Simulation summary

Within optPBE-vdW, Ag2 Nb1 (P6/mmm) is found to have a density of electronic states g(E) within roughly 0.2 eV on either side of the Fermi level of 0.352 states/eV per atom and an average Fermi velocity of 4.465 10⁵ m/s. In experiments on unstrained Lu2O3 (I213), the volume is 13.94 Å³/atom (diffraction). Lu2O3 (Cmcm) (-3% biaxial strain in the (010) plane) was studied in r2SCAN, where its volume equals 12.2 Å³/atom. Within HSE06, Al1 Ba1 La1 O4 (I4mm) is found to have a computed band gap of 4.22 eV. Within MACE-MPA-0 (machine-learned potential), La2 Mn2 O5 (Pbam) (remark: doubtful: it relaxed to a cell whose proportions differ from the given one's by over 8%) is found to have a lowest zone-centre optic mode frequency (negative when imaginary) of 51.60 1/cm. Within SG4, In1 Sc2 Se1 (P63/mmc) is found to have a volume of 21.8 Å³/atom. Within r2SCAN, ZrIr8 (I4/mmm) is found to have a lattice parameter a of 8.293 Å, a lattice parameter c of 3.902 Å, a calculated density of 20.16 g cm⁻³ and a mean NN distance of 2.731 Å. Within PBEsol, Fe2 Mn2 Pt3 (Imm2) (remark: doubtful) is found to have a volume of 12.9 Å³/atom. F6 N1 O2 Pd1 (Cmmm) was studied in rev-vdW-DF2, where its density of electronic states g(E) within roughly 0.2 eV on either side of the Fermi level equals 0.672 states/eV per atom, its spin polarization near the Fermi level equals -61.16 % and its maximum site-projected spin moment equals 0.366 μB. Within HSE06, Cd1 Ni2 Sc3 (P4/mmm) is found to have a density of electronic states g(E) within roughly 0.2 eV on either side of the Fermi level of 0.517 states/eV per atom, a Hill shear modulus of 50.33 GPa, a Hill-averaged Young's modulus of 126.9 GPa, a c13 of 51.29 GPa, a c33 of 134.5 GPa and a c44 of 54.11 GPa. Within PET-MAD-S 1.6 (machine-learned potential), Al3 Ga1 Ti2 (R-3m) (lattice fixed to that of Hf2GaAl3) is found to have a c44 of 64.79 GPa, a polycrystalline Poisson's ratio ν (Hill average) of 0.166, a longitudinal wave speed c_L in a polycrystal of 6.388 km s⁻¹, a v_t (polycrystal) of 4.044 km s⁻¹ and a Debye temperature Θ_D from the average sound velocity of 517.4 K. Within PBEsol, As1 C1 Cr4 Zn2 (P-3m1) is found to have a formation energy from the elements of 0.12 eV per atom. Ge2 Ir2 Y1 (P4/nmm) was studied in SOGGA11, where its density of electronic states g(E) within roughly 0.2 eV on either side of the Fermi level equals 0.458 states/eV per atom. Cd4 Hg1 O5 (I4/m) was studied in MACE-MPA-0 (machine-learned potential), where its volume equals 13.9 Å³/atom. Within PBEsol, Pb2CdSnTe4 (Cccm) (remark: doubtful: it relaxed to a cell whose proportions differ from the given one's by over 8%) is found to have a volume of 31.2 Å³/atom. Within PBEsol, AgAsF4 (Pmn21) is found to have a volume of 12.8 Å³/atom. Al1 Co1 Sr2 (R3m) was studied in PBEsol (remark: without LO-TO splitting), where its highest-frequency Γ mode without LO–TO splitting equals 315 1/cm.